Crystal; Space group; Method; Result; measured
cubic perovskite CsCdF3; Pm-3m; PBEsol; "lowest optical phonon at the zone centre (negative if imaginary) 77.25 cm⁻¹; mean lattice thermal conductivity at 300 K 1.478 W/(m K); mean lattice thermal conductivity at 300 K with a single isotope of each element 1.481 W/(m K)"; -
SrZn5; P6/mmm; PET-OMAD-S (machine-learned potential); volume 17.8 Å³ per atom; SrZn5 (Pnma): volume 19.59 Å³/atom (diffraction)